[r2SCAN shifted to the HSE06 gap] CsMoHP2O9 [P2_1/c, monoclinic]: refractive index at 589 nm in a direction 22° from the a axis = 1.65, n(589 nm) at 32° from c = 1.71, index of refraction along b at a wavelength of 589 nm = 1.76
[r2SCAN] SrAu4In [F-43m, cubic]: reflectance at a wavelength of 450 nm = 51 %, reflectance at a wavelength of 550 nm = 64 %, reflectance at a wavelength of 633 nm = 67 %, reflectance at a wavelength of 650 nm = 68 %
[r2SCAN] Ba3Ag2In9 [Immm, orthorhombic]: ratio of absorption cross-section to particle volume for a small sphere suspended in water at wavelengths of 400 to 700 nm = 15 μm²/μm³, ratio of absorption cross-section to particle volume for a small sphere suspended in water at wavelengths of 700 to 1350 nm = 4.2 μm²/μm³
[r2SCAN] NdCo4B [P6/mmm]: net moment of the non-4f electrons = 4.4 μB per formula unit, non-4f contribution to the magnetisation = 0.67 T, P(E_F) in % without 4f magnetic moments = -31
[r2SCAN] InTa(PO4)2 [C2/m, monoclinic]: hole effective mass along a = 2.4 m0, m_h* along b = 7.4 m0, effective hole mass along the ab-plane normal = 14 m0
[r2SCAN] YCo2GeSi [I4mm, tetragonal]: V_zz(Y) = -2.23 ×10²¹ V/m², asymmetry parameter of the electric field gradient at Y = 0.00, V_zz(Co) = -3.62 ×10²¹ V/m², asymmetry parameter of the electric field gradient at Co = 0.27, Co quadrupolar coupling constant C_Q (absolute value) = 36.8 MHz, frequency of the uppermost Co NQR line = 7.82 MHz
[r2SCAN] Ca2ZnSbN [P4/mmm]: DOS(E_F) (with SOC) = 0.09 per eV per atom
[r2SCAN+rVV10] Bi4GeTe7 [P-3m1, trigonal]: ΔE(VB1–VB2) = 0.06 eV
[r2SCAN] Mn2Ga [Pnma, orthorhombic]: G = 53.3 GPa, elastic modulus (E) = 130 GPa, negative ratio of transverse to axial strain = 0.22, theoretical density = 6.90 g/cm^3, bulk modulus −V(∂P/∂V) = 76.2 GPa, universal elastic anisotropy index = 1.1
[r2SCAN+rVV10] Ra2VS4 [P2_1/m, monoclinic]: effective electron mass in the b direction = 2.8 m0, conduction-band effective mass at 5° from the normal to the (001) plane = 5.8 m0, electron effective mass along a direction 5° from [100] = 17 m0
[r2SCAN] BaGeSi3O9 [P-6c2]: V_zz(Ba) = 16.9 ×10²¹ V/m², asymmetry parameter of the electric field gradient at Ba = 0.00, Ba quadrupolar coupling constant C_Q (absolute value) = 96.4 MHz, frequency of the uppermost Ba NQR line = 48.2 MHz, V_zz(Ge) = -0.85 ×10²¹ V/m², asymmetry parameter of the electric field gradient at Ge = 0.00
[r2SCAN+U] Cu6CoO8 [Fm-3m, cubic]: d_NN(Cu–O) = 1.89 Å, d_NN(Co–O) = 2.19 Å
[HSE06] NaUO(PO4) [C2/c, monoclinic]: magnitude of the largest U magnetic moment within atomic spheres = 1.63 μ_B
[r2SCAN+rVV10 shifted to the HSE06 gap] C4H4N6S4Zn [P212121]: real part of the refractive index for E ∥ a at 589 nm = 1.99, index of refraction along b at a wavelength of 589 nm = 2.03, refractive index for 589 nm light polarised parallel to the c-axis = 2.09
[r2SCAN] YCu3Te3 [Pnnm]: calculated spin-orbit-corrected direct band-gap energy = 0.33 eV [measured: YCu3Te3 (trigonal, P-3): band gap = 0.72 eV (thermal gap from conductivity)]
[r2SCAN] La8IrIn2 [C2/m, monoclinic]: DOS(E_F) (with SOC) = 0.92 per eV per atom
[r2SCAN+rVV10] NH4Al(CO3)(OH)2 [Pnma, orthorhombic]: Al quadrupolar coupling constant C_Q (absolute value) = 2.04 MHz, frequency of the uppermost Al NQR line = 0.611 MHz, V_zz(C) = 2.82 ×10²¹ V/m², asymmetry parameter of the electric field gradient at C = 0.37
[r2SCAN+rVV10] C12H12N2O4S2 [C2/c]: energy above the convex hull = 234 meV/atom, cohesive energy (E_coh) = 4.86 eV/atom, theoretical density = 1.58 g/cm^3
[HSE06] BaGa2PaBr8 [P2/m, monoclinic]: calculated E_g = 3.19 eV
[HSE06] C13H14Cl2SiZr [P-1, triclinic]: calculated E_g = 3.70 eV
[r2SCAN] Ba2Ir2Sn [C2/c], 119Sn Mössbauer spectrum: δ(Sn) relative to CaSnO3 or SnO2 = 1.79 mm/s, tin quadrupole splitting Δ = 0.95 mm/s, V_zz(Sn) = -11.4 ×10²¹ V/m², asymmetry parameter of the electric field gradient at Sn = 0.07
[r2SCAN] Ti3Pd2Al3 [Immm, orthorhombic] (remark: metallic, and in good metals electrons carry most of the heat): B/G = 2.23, longitudinal elastic wave velocity (v_l) = 6.02 km/s, transverse acoustic velocity = 3.19 km/s, average sound speed v_avg = 3.57 km/s, T_D = 425 K, minimum lattice thermal conductivity κ_min = 1.1 W m-1 K-1
[r2SCAN+rVV10] Y3BiSb2 [P-3m1] (remark: metallic, and in good metals electrons carry most of the heat): B/G = 1.62, longitudinal elastic wave velocity (v_l) = 4.20 km/s, transverse acoustic velocity = 2.44 km/s, average sound speed v_avg = 2.71 km/s, T_D = 260 K, minimum lattice thermal conductivity κ_min = 0.52 W m-1 K-1
[r2SCAN+rVV10] TlYSiS4 [P2_1/m, monoclinic]: mean Bader effective charge Q_B of Tl = 0.71 e, mean Bader effective charge Q_B of Y = 2.05 e, mean Bader effective charge Q_B of Si = 2.71 e, mean Bader effective charge Q_B of S = -1.37 e
[r2SCAN] YMg2CBi [P4/mmm, tetragonal]: Y 4d PDOS at E_F (states/eV/Y atom) = 0.14, C 2p PDOS at E_F (states/eV/C atom) = 0.17, Bi 6s PDOS at E_F (states/eV/Bi atom) = 0.003, Bi 6p PDOS at E_F (states/eV/Bi atom) = 0.11
[r2SCAN] Pd6Ga2As [P-62m, hexagonal]: per-atom electron population of the occupied Pd(4d) states = 9.3, palladium 4d band centre (filled states only, Fermi level at zero) = -2.93 eV, per-atom electron population of the occupied Ga(4s) states = 1.2, gallium 4s band centre (filled states only, Fermi level at zero) = -6.90 eV, per-atom electron population of the occupied Ga(4p) states = 2.1, gallium 4p band centre (filled states only, Fermi level at zero) = -3.45 eV
[GW (G0W0 from r2SCAN)] Sr2NiWO6 [I4/m, tetragonal]: calculated minimum direct band gap = 3.84 eV, calculated band gap in the presence of spin-orbit coupling = 3.70 eV, quasiparticle renormalization factor Z at the VBM = 0.67, renormalisation factor Z at the conduction-band minimum = 0.77 [measured: optical gap = 3.17 eV (from a Tauc plot for direct transitions, at room temperature, by diffuse reflectance, on a powder), band gap = 3.17 eV (powder, diffuse reflectance)]
[r2SCAN+U] Cs2MgMnF6 [R3m]: calculated E_g = 5.06 eV
[r2SCAN] NaYCu2Sb2 [P-3m1, trigonal]: per-atom electron population of the occupied Sb(5p) states = 4.2, antimony 5p band centre (filled states only, Fermi level at zero) = -2.93 eV
[r2SCAN] Rh3Ir [I4/mmm, tetragonal]: interband contribution to ε_2 at 0.5 eV = 147, interband contribution to ε_2 at 0.75 eV = 71, interband contribution to ε_2 at 1 eV = 55, interband contribution to ε_2 at 1.25 eV = 50, interband contribution to ε_2 at 1.5 eV = 48, interband contribution to ε_2 at 2 eV = 35
[r2SCAN] Ca5Zn [P4/mmm]: ratio of absorption cross-section to particle volume for a small sphere suspended in water at wavelengths of 400 to 700 nm = 67 μm²/μm³, ratio of absorption cross-section to particle volume for a small sphere suspended in water at wavelengths of 700 to 1350 nm = 5.6 μm²/μm³
[r2SCAN] tetragonal double perovskite Sr2CdWO6 [I4/m, tetragonal]: m_e* (DOS) = 5.3 m0, effective density of states in the conduction band at 300 K = 3.1e+20 per cm³, energy offset of the second conduction band from the first = 0.19 eV, effective mass of holes = 3.8 m0, valence band DOS mass = 9.2 m0, effective DOS N_v (T = 300 K) = 7e+20 per cm³